DFT results

We ran HISS on BiK2LiBr6 in No. 146 and found that its calculated electronic band gap is 4.33 eV. Experiment gives MgLiVO4 (Cmcm) at ambient pressure a band gap of 3.43 eV (powder, UV-Vis diffuse reflectance). We ran PBEsol on MgLiVO4 in Cmcm (at 2.5 GPa) and found that its calculated electronic band gap is 3.38 eV. When CaSe3 in Cmcm is calculated with PBEsol, the calculated electronic band gap is 0.00 eV. When InZn2AgSe4 in No. 121 is calculated with HSE06, the calculated electronic band gap is 1.48 eV. When YCdRbF6 in No. 149 (constrained to the RbCdBiF6 lattice) is calculated with HSE06, the calculated electronic band gap is 7.14 eV. When ordered La2Se1.5S0.5Po in No. 8 is calculated with HSE06, the calculated electronic band gap is 2.18 eV. We ran HLE17 on PbSnSi6 in No. 111 (constrained to the SnGeSi6 lattice) and found that its calculated electronic band gap is 0.39 eV. Experimentally, CaAl2S4 (Fddd) has a band gap of 4.83 eV (single crystal, 13 K, optical absorption). We ran HSE12 on CaAl2S4 in P-42m and found that its calculated electronic band gap is 3.97 eV.